Relaxed structures from a DFT study of Na on Nb's site in Nb2O5 (C2/c)

They can include metastable forms and reference structures, such as a clean host or a free molecule. Learned potentials proposed many of the starting structures, and made any amorphous part.

A periodic cell (NaNb47O120, charge -4), relaxed in r2SCAN:
168
Lattice="-12.7944 0 -0.0595 -3.5454 7.3394 -10.813 -3.5454 -7.3394 -10.813" pbc="T T T"
O -7.653 0.222 -20.26
O -10.331 -0.373 -19.593
O -12.847 0.253 -19.106
O -15.647 -0.308 -18.742
O -11.774 -2.108 -18.257
O -18.157 0.327 -18.11
Nb -9.973 -1.153 -17.617
Nb -6.391 -1.177 -17.581
Nb -12.816 1.247 -17.567
Nb -16.401 1.255 -17.62
O -8.187 -0.466 -17.547
O -14.583 1.963 -17.532
O -17.378 -2.111 -16.95
O -10.976 0.365 -16.93
O -17.385 2.818 -16.936
O -7.101 -2.744 -16.413
O -13.472 -0.298 -16.388
O -7.103 2.15 -16.395
O -9.976 -2.185 -16.09
O -16.351 0.272 -16.042
O -9.952 2.718 -16.024
O -12.474 -2.852 -15.579
O -6.099 -0.396 -15.491
O -12.476 2.089 -15.531
O -8.864 -4.457 -14.905
Nb -10.646 -3.717 -14.909
Nb -7.081 -3.714 -14.874
O -15.29 -2.019 -14.928
Nb -17.058 -1.255 -14.923
Nb -13.491 -1.336 -14.859
O -8.888 0.447 -14.883
Nb -10.688 1.18 -14.883
Nb -7.11 1.161 -14.866
O -15.296 2.899 -14.877
Nb -17.086 3.625 -14.897
Nb -13.52 3.652 -14.864
O -11.686 -0.364 -14.272
O -5.295 -2.817 -14.207
O -5.292 2.066 -14.194
O -11.654 4.487 -14.24
O -14.133 -4.563 -13.866
O -7.826 -2.187 -13.718
O -14.235 0.258 -13.732
O -7.804 2.721 -13.703
O -14.149 5.14 -13.693
O -17.061 -5.164 -13.406
O -10.624 -2.754 -13.37
O -17.067 -0.298 -13.367
O -17.069 4.606 -13.359
O -10.642 2.129 -13.328
O -13.139 -2.059 -12.907
O -6.79 -4.539 -12.837
O -6.804 0.348 -12.817
O -13.168 2.766 -12.846
O -6.791 5.262 -12.811
Nb -11.38 -6.083 -12.201
Nb -7.824 -6.058 -12.17
O -9.602 -5.336 -12.223
Nb -4.975 -3.61 -12.16
O -16.025 -2.843 -12.241
Nb -11.473 -1.253 -12.198
Nb -7.878 -1.193 -12.18
O -9.625 -0.481 -12.234
Nb -14.208 1.242 -12.204
Nb -4.997 1.238 -12.158
O -16.005 1.961 -12.199
Nb -11.362 3.679 -12.18
Nb -7.799 3.711 -12.167
O -9.576 4.422 -12.184
Nb -14.334 -3.853 -12.113
Nb -14.198 6.214 -12.143
Nb -4.984 6.165 -12.143
O -12.349 5.198 -11.602
O -12.373 -4.541 -11.533
O -6.016 -2.094 -11.504
O -12.412 0.357 -11.527
O -6.01 2.789 -11.508
O -14.998 -5.273 -11.334
O -14.941 4.558 -11.082
O -8.54 -2.717 -11.002
O -14.92 -0.296 -11.026
O -8.531 2.146 -11.023
O -8.541 7.058 -11.029
O -11.328 -7.056 -10.665
O -4.981 -4.623 -10.636
O -11.359 -2.159 -10.643
O -4.987 0.267 -10.618
O -11.361 2.703 -10.629
O -4.981 5.128 -10.645
O -13.777 6.788 -10.284
O -7.576 -5.254 -10.177
O -13.918 -2.852 -10.188
O -13.898 2.069 -10.152
O -7.511 -0.373 -10.142
O -7.506 4.52 -10.134
Nb -5.613 -6.207 -9.491
O -10.317 -4.446 -9.488
Nb -12.132 -3.77 -9.482
Nb -8.536 -3.751 -9.477
O -3.923 -1.992 -9.47
Nb -14.916 -1.307 -9.504
Nb -5.717 -1.298 -9.478
O -10.306 0.432 -9.484
Nb -12.096 1.165 -9.497
Nb -8.53 1.167 -9.484
O -3.917 2.89 -9.453
Nb -14.923 3.628 -9.526
Nb -5.704 3.619 -9.464
O -10.311 5.343 -9.531
Nb -12.146 6.097 -9.497
Nb -8.553 6.083 -9.483
Na -14.932 -6.236 -9.422
O -13.123 -0.374 -8.854
O -6.73 -2.822 -8.816
O -6.72 2.068 -8.826
O -13.102 4.484 -8.839
O -12.995 -5.235 -8.732
O -9.24 2.725 -8.355
O -2.956 -4.491 -8.323
O -9.251 -2.167 -8.311
O -2.853 0.263 -8.302
O -2.816 5.157 -8.304
O -12.087 -2.702 -7.974
O -12.088 2.133 -7.95
O -5.692 -5.179 -7.897
O -5.701 -0.295 -7.949
O -5.683 4.609 -7.939
O -14.604 -2.069 -7.479
O -14.61 2.784 -7.462
O -8.255 -4.55 -7.442
O -8.212 0.355 -7.448
Nb -6.373 -3.699 -6.792
Nb -2.847 -3.66 -6.795
Nb -12.79 -1.215 -6.802
Nb -9.212 -1.208 -6.769
O -11.014 -0.472 -6.776
Nb -6.406 1.242 -6.778
Nb -2.831 1.237 -6.762
O -4.619 1.97 -6.777
Nb -12.816 3.704 -6.811
Nb -9.238 3.693 -6.803
O -11.022 4.417 -6.802
O -4.649 -2.881 -6.715
O -7.445 -2.11 -6.124
O -13.826 0.346 -6.149
O -7.425 2.788 -6.15
O -9.94 2.115 -5.702
O -9.975 -2.73 -5.607
O -3.554 -0.288 -5.596
O -12.796 2.706 -5.279
O -12.799 -2.177 -5.249
O -6.386 0.261 -5.248
O -8.912 -0.363 -4.73
O -2.525 2.071 -4.717
O -2.528 -2.793 -4.634
O -5.344 -1.992 -4.053
Nb -7.154 -1.288 -4.085
Nb -3.569 -1.27 -4.05
O -11.73 0.447 -4.096
Nb -13.518 1.164 -4.11
Nb -9.961 1.236 -4.097
O -8.101 2.063 -3.456
O -1.745 -0.364 -3.373
O -4.266 0.276 -2.893
O -7.115 -0.302 -2.546
O -9.626 0.372 -2.071
O -12.452 -0.473 -1.441
O -2.483 0.358 -0.696

A periodic cell (NaNb47O120, charge -2), relaxed in r2SCAN:
168
Lattice="-12.7944 0 -0.0595 -3.5454 7.3394 -10.813 -3.5454 -7.3394 -10.813" pbc="T T T"
O -7.732 0.189 -20.308
O -10.377 -0.365 -19.595
O -12.87 0.271 -19.109
O -15.706 -0.15 -18.841
O -11.793 -2.09 -18.26
O -18.174 0.347 -18.067
Nb -6.412 -1.178 -17.559
Nb -9.992 -1.139 -17.617
Nb -12.857 1.256 -17.574
O -14.626 1.995 -17.611
O -8.199 -0.456 -17.548
Nb -16.423 1.214 -17.53
O -17.381 -2.08 -16.931
O -10.993 0.383 -16.936
O -17.321 2.83 -16.83
O -7.056 2.15 -16.457
O -7.112 -2.727 -16.397
O -13.499 -0.256 -16.383
O -9.993 -2.163 -16.083
O -9.927 2.748 -16.053
O -16.318 0.282 -15.98
O -12.495 -2.815 -15.575
O -12.459 2.113 -15.552
O -6.092 -0.378 -15.468
O -8.898 -4.444 -14.905
Nb -10.676 -3.683 -14.904
Nb -7.126 -3.712 -14.86
O -15.309 -2.004 -14.923
Nb -17.103 -1.284 -14.879
Nb -13.528 -1.315 -14.855
O -8.882 0.484 -14.912
Nb -10.688 1.2 -14.903
Nb -7.105 1.199 -14.889
Nb -17.006 3.619 -14.878
Nb -13.471 3.691 -14.878
O -15.248 2.896 -14.844
O -11.642 4.513 -14.255
O -5.321 -2.821 -14.187
O -11.685 -0.342 -14.248
O -5.293 2.104 -14.191
O -14.154 -4.568 -13.831
O -7.841 -2.171 -13.707
O -14.237 0.291 -13.728
O -7.804 2.748 -13.743
O -14.149 5.166 -13.722
O -17.085 -5.154 -13.379
O -10.652 -2.737 -13.351
O -17.086 -0.289 -13.35
O -10.637 2.158 -13.357
O -17.08 4.657 -13.376
O -13.152 -2.025 -12.911
O -13.155 2.799 -12.852
O -6.794 5.271 -12.858
O -6.822 -4.529 -12.831
O -6.821 0.373 -12.83
Nb -11.495 -1.175 -12.252
Nb -11.418 -6.051 -12.202
Nb -7.87 -6.044 -12.179
O -9.634 -5.306 -12.228
O -16.061 -2.825 -12.24
Nb -7.881 -1.16 -12.18
O -9.645 -0.461 -12.239
Nb -14.227 1.304 -12.219
Nb -5.012 1.258 -12.158
O -16.026 2.006 -12.218
Nb -11.352 3.704 -12.183
Nb -7.797 3.724 -12.191
O -9.568 4.449 -12.205
Nb -14.216 6.223 -12.167
Nb -4.992 6.193 -12.152
Nb -14.37 -3.838 -12.087
Nb -5.001 -3.606 -12.136
O -12.346 5.22 -11.604
O -12.416 -4.53 -11.474
O -6.048 -2.079 -11.503
O -12.425 0.385 -11.539
O -6.026 2.806 -11.514
O -15.047 -5.229 -11.269
O -14.948 4.58 -11.094
O -8.587 -2.7 -10.996
O -14.954 -0.225 -11.029
O -8.543 2.161 -11.05
O -8.57 7.072 -11.04
O -11.329 -7.039 -10.685
O -5.006 5.136 -10.669
O -5.005 -4.605 -10.605
O -11.394 -2.093 -10.619
O -5.002 0.284 -10.617
O -11.353 2.726 -10.637
O -13.781 6.808 -10.321
O -7.624 -5.242 -10.188
O -13.939 -2.754 -10.215
O -13.898 2.109 -10.157
O -7.523 4.537 -10.152
O -7.525 -0.358 -10.146
Nb -5.679 -6.215 -9.515
O -10.404 -4.425 -9.467
Nb -8.568 -3.727 -9.484
Nb -12.103 -3.548 -9.537
O -3.918 -1.972 -9.461
Nb -5.724 -1.278 -9.479
Nb -14.938 -1.212 -9.506
O -10.319 0.46 -9.489
Nb -12.101 1.209 -9.49
Nb -8.542 1.195 -9.503
O -3.92 2.922 -9.453
Nb -5.713 3.641 -9.471
Nb -14.932 3.662 -9.528
O -10.336 5.356 -9.524
Nb -12.159 6.113 -9.528
Nb -8.571 6.085 -9.498
Na -15.034 -6.374 -9.444
O -6.753 -2.819 -8.848
O -13.127 -0.332 -8.837
O -6.73 2.087 -8.836
O -13.11 4.531 -8.829
O -13.512 -4.899 -8.593
O -9.254 2.744 -8.363
O -14.862 -4.469 -8.338
O -9.27 -2.159 -8.316
O -2.866 0.323 -8.296
O -2.82 5.198 -8.307
O -12.089 -2.633 -7.959
O -5.667 -5.196 -7.92
O -5.711 -0.286 -7.946
O -12.091 2.169 -7.941
O -5.703 4.631 -7.947
O -8.215 0.376 -7.46
O -14.617 2.828 -7.458
O -8.233 -4.546 -7.447
O -14.615 -1.972 -7.416
O -4.538 -3.006 -6.904
Nb -6.395 -3.713 -6.831
Nb -9.194 -1.185 -6.78
Nb -12.777 -1.123 -6.757
O -10.992 -0.432 -6.767
Nb -6.424 1.275 -6.791
Nb -2.849 1.302 -6.753
O -4.635 2.009 -6.779
Nb -12.818 3.736 -6.796
Nb -9.254 3.712 -6.812
O -11.035 4.461 -6.8
Nb -2.738 -3.537 -6.639
O -7.411 -2.102 -6.164
O -7.446 2.811 -6.151
O -13.829 0.406 -6.139
O -9.962 2.149 -5.692
O -9.958 -2.718 -5.632
O -3.555 -0.267 -5.608
O -6.391 0.29 -5.261
O -12.81 2.745 -5.259
O -12.786 -2.144 -5.24
O -2.519 -2.795 -4.766
O -8.906 -0.349 -4.742
O -2.547 2.092 -4.709
O -5.329 -1.978 -4.122
Nb -7.148 -1.243 -4.095
O -11.744 0.466 -4.102
Nb -13.523 1.201 -4.097
Nb -9.973 1.256 -4.096
Nb -3.588 -1.205 -4.043
O -8.123 2.088 -3.457
O -1.757 -0.343 -3.391
O -4.306 0.298 -2.928
O -7.106 -0.277 -2.556
O -9.627 0.384 -2.079
O -12.46 -0.441 -1.448
O -2.528 0.372 -0.728

A periodic cell (NaNb47O120), relaxed in r2SCAN with forces of up to 0.28 eV/Å left:
168
Lattice="-12.7944 0 -0.0595 -3.5454 7.3394 -10.813 -3.5454 -7.3394 -10.813" pbc="T T T"
O -7.484 0.372 -20.704
O -10.234 -0.364 -19.658
O -12.764 0.295 -19.173
O -15.603 -0.286 -18.719
O -11.751 -2.08 -18.282
O -18.105 0.355 -18.109
O -8.146 -0.435 -17.675
Nb -9.926 -1.172 -17.621
Nb -6.343 -1.15 -17.592
Nb -16.338 1.27 -17.587
Nb -12.756 1.297 -17.642
O -14.523 2 -17.551
O -10.957 0.369 -16.962
O -17.35 -2.093 -16.947
O -17.347 2.843 -16.919
O -13.487 -0.28 -16.518
O -7.09 -2.704 -16.417
O -7.066 2.155 -16.422
O -9.932 -2.155 -16.082
O -9.92 2.725 -16.072
O -16.298 0.293 -16.015
O -12.453 -2.783 -15.579
O -12.448 2.087 -15.575
O -6.057 -0.371 -15.494
Nb -13.478 -1.223 -14.977
Nb -10.633 1.178 -14.95
O -8.868 -4.413 -14.891
Nb -10.653 -3.7 -14.903
Nb -7.071 -3.692 -14.895
O -15.247 -2 -14.888
Nb -17.03 -1.248 -14.919
O -8.851 0.448 -14.918
Nb -7.065 1.183 -14.887
O -15.279 2.93 -14.896
Nb -13.48 3.627 -14.914
Nb -17.056 3.663 -14.907
O -11.668 -0.354 -14.275
O -11.662 4.509 -14.263
O -5.266 -2.808 -14.201
O -5.268 2.121 -14.187
O -14.189 0.296 -13.78
O -7.791 -2.15 -13.724
O -7.81 2.707 -13.714
O -14.155 5.154 -13.726
O -14.224 -4.649 -13.642
O -17.066 -5.169 -13.403
O -10.64 -2.685 -13.385
O -17.035 -0.299 -13.354
O -10.616 2.132 -13.379
O -16.961 4.724 -13.381
O -13.159 -2.021 -12.94
O -13.151 2.783 -12.88
O -6.786 -4.525 -12.829
O -6.751 0.372 -12.83
O -6.835 5.242 -12.832
Nb -11.37 -6.097 -12.185
Nb -7.832 -6.069 -12.222
O -9.617 -5.31 -12.202
Nb -4.963 -3.635 -12.18
Nb -14.062 -3.482 -12.238
Nb -7.741 -1.185 -12.185
Nb -11.284 -1.122 -12.22
O -9.523 -0.41 -12.166
Nb -14.179 1.246 -12.221
Nb -4.95 1.259 -12.158
O -15.962 1.984 -12.216
Nb -11.33 3.633 -12.226
O -9.575 4.431 -12.207
Nb -5.17 6.066 -12.194
O -15.926 -3.037 -12.105
Nb -7.835 3.631 -12.147
Nb -14.05 6.096 -12.138
O -12.371 0.371 -11.566
O -12.336 5.201 -11.616
O -12.561 -4.628 -11.47
O -5.96 -2.063 -11.518
O -5.993 2.801 -11.513
O -16.134 -6.539 -11.198
O -14.874 -0.316 -11.065
O -14.966 4.575 -11.095
O -8.488 -2.713 -11.026
O -8.538 2.138 -11.009
O -8.52 7.076 -11.047
O -11.384 -2.181 -10.756
O -11.306 -7.052 -10.652
O -11.333 2.705 -10.66
O -5.002 -4.59 -10.631
O -4.957 0.299 -10.609
O -5.021 5.16 -10.636
O -13.75 6.805 -10.26
O -13.923 -2.882 -10.177
O -13.877 2.088 -10.178
O -7.491 -5.258 -10.141
O -7.477 -0.36 -10.12
O -7.504 4.515 -10.142
O -10.302 5.346 -9.55
Nb -5.774 -6.119 -9.499
O -10.278 -4.412 -9.518
Nb -12.097 -3.72 -9.456
Nb -8.524 -3.677 -9.475
O -3.897 -1.971 -9.464
Nb -14.909 -1.275 -9.502
Nb -5.68 -1.249 -9.455
O -10.307 0.427 -9.49
Nb -8.535 1.147 -9.455
Nb -12.097 1.191 -9.494
O -3.907 2.91 -9.457
Nb -14.917 3.643 -9.525
Nb -5.708 3.603 -9.458
Nb -12.147 6.112 -9.464
Nb -8.565 6.066 -9.512
Na -14.748 -6.151 -9.396
O -13.109 -0.356 -8.87
O -6.686 -2.801 -8.815
O -6.721 2.072 -8.81
O -13.084 4.492 -8.845
O -12.927 -5.187 -8.689
O -2.923 -4.48 -8.361
O -9.226 -2.145 -8.331
O -2.832 0.289 -8.326
O -9.241 2.706 -8.316
O -2.784 5.199 -8.328
O -12.023 -2.64 -7.981
O -5.654 -5.188 -7.94
O -5.678 -0.276 -7.913
O -12.072 2.148 -7.949
O -5.681 4.602 -7.935
O -8.182 -4.509 -7.469
O -14.567 -2.068 -7.494
O -14.602 2.812 -7.477
O -8.203 0.364 -7.433
Nb -2.795 -3.673 -6.82
Nb -6.357 -3.597 -6.783
Nb -12.796 -1.172 -6.806
Nb -9.24 -1.175 -6.774
O -11.004 -0.421 -6.775
Nb -6.399 1.269 -6.758
Nb -2.832 1.277 -6.787
O -4.62 2.004 -6.777
Nb -12.797 3.716 -6.805
Nb -9.223 3.725 -6.798
O -11.008 4.443 -6.8
O -4.603 -2.887 -6.73
O -13.834 0.372 -6.164
O -7.418 -2.075 -6.116
O -7.429 2.815 -6.12
O -3.571 -0.281 -5.66
O -9.948 -2.717 -5.633
O -9.957 2.203 -5.592
O -12.784 -2.143 -5.265
O -12.791 2.717 -5.274
O -6.397 0.294 -5.221
O -8.925 -0.343 -4.741
O -2.533 2.091 -4.74
O -2.512 -2.773 -4.643
O -5.351 -1.987 -4.076
Nb -7.127 -1.269 -4.079
Nb -3.566 -1.249 -4.123
O -11.74 0.454 -4.072
Nb -13.526 1.176 -4.125
Nb -9.955 1.197 -4.073
O -1.778 -0.347 -3.417
O -8.153 2.122 -3.411
O -4.298 0.292 -2.944
O -7.136 -0.274 -2.533
O -9.642 0.358 -2.047
O -12.47 -0.339 -1.254
O -2.491 0.365 -0.766

A periodic cell (NaNb47O120, charge +4), relaxed in r2SCAN:
168
Lattice="-12.7944 0 -0.0595 -3.5454 7.3394 -10.813 -3.5454 -7.3394 -10.813" pbc="T T T"
O -7.567 0.325 -20.39
O -10.245 -0.371 -19.56
O -12.769 0.305 -19.151
O -15.652 -0.263 -18.739
O -11.78 -2.064 -18.27
O -18.152 0.406 -18.144
Nb -16.378 1.347 -17.765
Nb -9.936 -1.182 -17.552
Nb -6.376 -1.124 -17.611
O -8.173 -0.417 -17.583
Nb -12.771 1.295 -17.62
O -14.539 2.025 -17.618
O -17.363 -2.057 -16.961
O -10.961 0.365 -16.936
O -17.398 2.852 -16.904
O -7.115 -2.72 -16.452
O -13.487 -0.24 -16.513
O -7.089 2.18 -16.373
O -9.874 2.719 -16.128
O -9.944 -2.16 -16.017
O -16.276 0.433 -16.048
O -12.473 -2.766 -15.57
O -12.416 2.131 -15.594
O -6.075 -0.368 -15.517
Nb -16.951 -1.025 -15.064
Nb -7.17 -3.733 -14.963
Nb -13.496 -1.184 -14.959
O -8.926 -4.45 -14.918
Nb -10.708 -3.681 -14.869
O -15.253 -1.967 -14.935
O -8.865 0.447 -14.873
Nb -10.653 1.215 -14.924
Nb -16.948 3.523 -14.899
Nb -13.424 3.698 -14.882
Nb -7.098 1.159 -14.837
O -15.198 2.864 -14.848
O -5.24 -2.771 -14.287
O -11.671 -0.332 -14.241
O -5.242 2.061 -14.174
O -11.627 4.547 -14.228
O -14.193 0.319 -13.774
O -7.798 -2.181 -13.749
O -7.763 2.726 -13.702
O -14.147 5.161 -13.728
O -14.247 -4.64 -13.616
O -17.048 -0.312 -13.372
O -10.614 2.191 -13.386
O -17.016 4.591 -13.382
O -17.07 -5.204 -13.302
O -10.658 -2.683 -13.34
O -13.181 -2.003 -12.947
O -13.123 2.803 -12.854
O -6.757 -4.486 -12.816
O -6.757 0.347 -12.811
O -6.778 5.295 -12.81
Nb -5.016 -3.433 -12.553
O -9.642 -5.246 -12.16
Nb -14.096 -3.447 -12.237
O -15.999 -3.023 -12.167
Nb -7.79 -1.199 -12.222
Nb -11.302 -1.097 -12.222
O -9.545 -0.394 -12.16
Nb -14.145 1.3 -12.226
O -15.968 1.966 -12.197
Nb -11.298 3.737 -12.196
Nb -7.746 3.709 -12.165
O -9.523 4.45 -12.174
Nb -4.901 6.081 -12.213
Nb -11.434 -6.088 -12.149
Nb -7.898 -5.956 -12.079
Nb -4.928 1.228 -12.13
Nb -14.195 6.155 -12.146
O -12.387 0.383 -11.554
O -12.326 5.222 -11.592
O -12.59 -4.575 -11.458
O -5.983 -2.08 -11.539
O -5.983 2.751 -11.487
O -14.883 -0.34 -11.08
O -14.925 4.553 -11.084
O -8.506 -2.667 -10.993
O -8.526 2.171 -11.008
O -8.453 7.155 -10.971
O -11.454 -2.166 -10.736
O -11.333 -6.992 -10.601
O -4.83 0.18 -10.595
O -11.312 2.737 -10.628
O -4.98 5.154 -10.645
O -4.829 -4.241 -10.274
O -13.781 6.832 -10.273
O -7.375 -5.137 -10.192
O -14.013 -2.895 -10.172
O -13.888 2.061 -10.157
O -7.489 -0.345 -10.103
O -7.492 4.542 -10.117
O -3.732 -3.712 -9.751
Nb -5.675 -6.451 -9.687
O -10.327 5.37 -9.569
Na -14.879 -6.114 -9.513
O -10.262 -4.393 -9.469
Nb -12.052 -3.675 -9.485
Nb -8.478 -3.666 -9.464
O -3.905 -2.304 -9.46
Nb -14.747 -1.172 -9.489
Nb -5.844 -1.141 -9.484
O -10.305 0.428 -9.469
Nb -12.047 1.289 -9.514
Nb -14.941 3.629 -9.513
Nb -8.599 6.045 -9.47
Nb -12.207 6.099 -9.486
Nb -8.575 1.274 -9.434
O -3.918 2.886 -9.447
Nb -5.698 3.64 -9.44
O -13.114 -0.364 -8.86
O -6.641 -2.809 -8.78
O -6.719 2.082 -8.792
O -13.105 4.484 -8.822
O -13.072 -5.102 -8.727
O -9.167 -2.164 -8.259
O -2.965 0.136 -8.296
O -9.269 2.752 -8.307
O -2.8 5.18 -8.314
O -5.066 -5.052 -8.023
O -3.782 -4.828 -8.044
O -12.045 -2.623 -7.991
O -5.699 -0.292 -7.903
O -12.074 2.146 -7.921
O -5.683 4.605 -7.899
O -8.005 -4.58 -7.502
O -14.612 -2.185 -7.464
O -14.616 2.745 -7.47
O -8.205 0.386 -7.408
Nb -9.269 -1.116 -6.753
O -11.038 -0.408 -6.756
Nb -2.851 1.218 -6.778
O -4.611 1.969 -6.756
Nb -12.842 3.718 -6.79
Nb -9.267 3.76 -6.752
O -11.048 4.446 -6.795
Nb -6.455 -3.485 -6.735
O -4.615 -2.803 -6.718
Nb -12.791 -1.202 -6.747
Nb -6.431 1.312 -6.739
Nb -2.865 -3.42 -6.349
O -13.852 0.324 -6.15
O -7.449 2.834 -6.109
O -7.419 -2.027 -6.045
O -9.932 -2.695 -5.628
O -3.563 -0.282 -5.565
O -9.97 2.217 -5.575
O -12.793 -2.199 -5.229
O -6.407 0.319 -5.201
O -12.837 2.732 -5.242
O -8.932 -0.328 -4.716
O -2.547 2.079 -4.721
O -2.576 -2.758 -4.612
O -11.753 0.471 -4.09
Nb -13.518 1.206 -4.082
Nb -9.967 1.214 -4.051
O -5.344 -1.948 -4.015
Nb -7.113 -1.19 -4.02
Nb -3.63 -1.064 -3.916
O -1.74 -0.351 -3.377
O -8.18 2.136 -3.393
O -4.315 0.41 -2.873
O -7.093 -0.23 -2.465
O -9.626 0.374 -2.027
O -12.418 -0.43 -1.424
O -2.397 0.416 -0.756

A periodic cell (NaNb47O120, charge -1, atomic moments summing to 0.9 μB), relaxed in r2SCAN with forces of up to 0.25 eV/Å left:
168
Lattice="-12.7944 0 -0.0595 -3.5454 7.3394 -10.813 -3.5454 -7.3394 -10.813" pbc="T T T"
O -10.234 -0.367 -19.644
O -12.761 0.292 -19.153
O -15.641 -0.293 -18.746
O -11.751 -2.075 -18.268
O -18.109 0.344 -18.064
O -8.149 -0.435 -17.656
Nb -9.929 -1.17 -17.6
Nb -6.351 -1.161 -17.571
Nb -16.325 1.253 -17.57
Nb -12.748 1.302 -17.621
O -14.52 1.991 -17.537
O -10.959 0.371 -16.955
O -17.356 -2.099 -16.933
O -17.353 2.819 -16.94
O -13.495 -0.282 -16.501
O -7.1 -2.714 -16.41
O -7.079 2.148 -16.431
O -9.935 -2.15 -16.061
O -9.928 2.74 -16.055
O -16.291 0.278 -15.998
O -12.459 -2.779 -15.561
O -12.447 2.085 -15.567
O -6.069 -0.381 -15.477
Nb -13.489 -1.22 -14.957
O -8.879 -4.413 -14.878
Nb -10.663 -3.696 -14.888
Nb -7.083 -3.694 -14.879
O -15.257 -2.004 -14.865
Nb -17.043 -1.25 -14.899
O -8.864 0.452 -14.909
Nb -10.649 1.196 -14.916
Nb -7.081 1.188 -14.887
O -15.272 2.907 -14.906
Nb -17.064 3.629 -14.912
Nb -13.492 3.642 -14.9
O -11.681 -0.354 -14.257
O -11.637 4.506 -14.261
O -5.284 -2.809 -14.19
O -5.269 2.069 -14.204
O -14.197 0.291 -13.759
O -7.805 -2.142 -13.72
O -7.794 2.726 -13.718
O -14.127 5.126 -13.727
O -14.233 -4.649 -13.634
O -17.091 -5.169 -13.38
O -10.651 -2.689 -13.364
O -10.616 2.139 -13.361
O -17.092 4.587 -13.362
O -17.044 -0.305 -13.334
O -13.178 -2.033 -12.913
O -13.144 2.774 -12.871
O -6.813 -4.522 -12.824
O -6.767 0.389 -12.822
O -6.801 5.273 -12.834
Nb -11.389 -6.108 -12.176
Nb -7.845 -6.084 -12.218
O -9.633 -5.325 -12.198
Nb -5.001 -3.623 -12.159
Nb -14.085 -3.498 -12.215
Nb -7.758 -1.163 -12.185
Nb -11.3 -1.122 -12.206
O -9.542 -0.398 -12.163
Nb -14.177 1.259 -12.208
Nb -4.96 1.277 -12.156
O -15.966 1.984 -12.209
Nb -11.347 3.683 -12.19
Nb -7.796 3.707 -12.178
O -9.564 4.435 -12.198
Nb -14.197 6.153 -12.165
Nb -5.026 6.155 -12.175
O -15.947 -3.063 -12.067
O -12.337 5.196 -11.601
O -12.568 -4.626 -11.456
O -5.971 -2.021 -11.53
O -12.381 0.369 -11.548
O -5.983 2.826 -11.509
O -14.883 -0.313 -11.052
O -14.928 4.544 -11.087
O -8.5 -2.696 -11.023
O -8.516 2.174 -11.008
O -8.533 7.07 -11.035
O -16.08 -6.026 -10.935
O -11.384 -2.173 -10.734
O -11.315 -7.05 -10.637
O -5.175 -4.477 -10.575
O -4.967 0.315 -10.607
O -11.343 2.704 -10.643
O -4.977 5.21 -10.614
O -13.773 6.784 -10.294
O -13.925 -2.873 -10.159
O -13.884 2.076 -10.159
O -7.572 -5.257 -10.116
O -7.487 -0.344 -10.12
O -7.495 4.539 -10.139
O -3.924 -6.644 -9.871
Nb -5.873 -6.079 -9.475
O -10.293 -4.396 -9.508
Nb -8.552 -3.636 -9.459
O -3.907 -1.953 -9.452
Nb -14.91 -1.264 -9.488
Nb -5.691 -1.235 -9.455
O -10.296 0.448 -9.481
Nb -12.084 1.194 -9.48
Nb -8.521 1.19 -9.472
Nb -14.913 3.636 -9.513
Nb -5.696 3.642 -9.468
O -10.312 5.338 -9.541
Nb -12.166 6.091 -9.495
Nb -8.579 6.062 -9.498
Nb -12.112 -3.711 -9.443
O -3.91 2.917 -9.446
Na -14.671 -6.207 -9.3
O -13.109 -0.354 -8.856
O -6.708 -2.78 -8.805
O -6.716 2.101 -8.805
O -13.091 4.484 -8.83
O -12.9 -5.188 -8.667
O -2.9 -4.478 -8.364
O -9.245 -2.118 -8.322
O -2.838 0.297 -8.311
O -9.245 2.728 -8.308
O -2.783 5.212 -8.326
O -12.032 -2.641 -7.96
O -5.694 -5.172 -7.909
O -5.683 -0.259 -7.915
O -12.073 2.147 -7.929
O -5.678 4.615 -7.927
O -8.202 -4.491 -7.453
O -14.575 -2.062 -7.478
O -14.608 2.811 -7.455
O -8.208 0.382 -7.422
Nb -2.8 -3.677 -6.819
Nb -6.368 -3.582 -6.762
Nb -12.805 -1.175 -6.784
Nb -9.246 -1.15 -6.759
O -11.014 -0.414 -6.766
Nb -6.406 1.282 -6.754
Nb -2.838 1.271 -6.763
O -4.621 2.008 -6.756
Nb -12.801 3.714 -6.792
Nb -9.23 3.731 -6.783
O -11.015 4.449 -6.782
O -4.609 -2.885 -6.734
O -7.424 -2.054 -6.109
O -13.833 0.376 -6.148
O -7.43 2.828 -6.109
O -9.942 -2.709 -5.63
O -3.556 -0.281 -5.626
O -9.952 2.209 -5.584
O -12.798 2.726 -5.253
O -12.79 -2.147 -5.243
O -6.403 0.3 -5.221
O -2.517 -2.793 -4.664
O -8.929 -0.337 -4.731
O -2.535 2.093 -4.717
O -5.343 -1.984 -4.068
Nb -7.124 -1.27 -4.069
Nb -3.546 -1.274 -4.093
O -11.737 0.47 -4.1
Nb -13.527 1.187 -4.104
Nb -9.957 1.2 -4.062
O -1.77 -0.352 -3.409
O -8.157 2.126 -3.402
O -4.306 0.293 -2.94
O -7.133 -0.275 -2.524
O -9.642 0.356 -2.051
O -12.452 -0.556 -1.535
O -2.493 0.387 -0.743
